Computed values

With PBEsol, we obtain for HgPb₃STe₃ (space group P3m1) a V/N of 36.9 Å³/atom. With PBEsol, we obtain for CuAlO2 (space group Pna21) (+3% biaxial strain in the (010) plane) a V/N of 11.2 Å³/atom. In the lab, unstrained CuAlO2 (R-3m) shows a volume of 10.04 Å³/atom (diffraction). With PBE, we obtain for Ag₂GeS₃ (space group Cc) a V/N of 22.9 Å³/atom. Experiment gives Ag2GeS3 (Cmc21) a volume of 22.06 Å³/atom (diffraction). Calculations on HfLaKO₄ (space group P4/nmm) with MACE-MPA-0 (machine-learned potential) yield a V/N of 16.2 Å³/atom. With AM05, we obtain for Lu₂LiNaO₄ (space group I-4m2) a V/N of 12.3 Å³/atom. Calculations on NbMoV2Se8 (space group Pmmm) with PBE yield a V/N of 21.9 Å³/atom. Calculations on BiTaS4 (space group P2/m) with PBE+D3(BJ) yield a V/N of 22.6 Å³/atom. With r2SCAN, we obtain for Hf₃Na₂Cl₈ (space group R3m) ((11-20)-plane biaxial strain: +4.5%) a V/N of 24.4 Å³/atom. With PBEsol, we obtain for TiGe₃O₈ (space group Cmmm) a V/N of 9.7 Å³/atom. With SevenNet-l3i5 (machine-learned potential), we obtain for NbTaS₅ (space group I4mm) (remark: doubtful: it relaxed to a cell whose proportions differ from the given one's by over 8%) a V/N of 35.2 Å³/atom. Calculations on zinc-blende CdS (space group F-43m) with optB88-vdW yield a V/N of 26.2 Å³/atom. Experiment gives it a volume of 24.81 Å³/atom (diffraction). Calculations on Ni₅Hf (space group F-43m) (-3% [110] uniaxial strain) with SevenNet-0 (machine-learned potential) yield a V/N of 12.2 Å³/atom.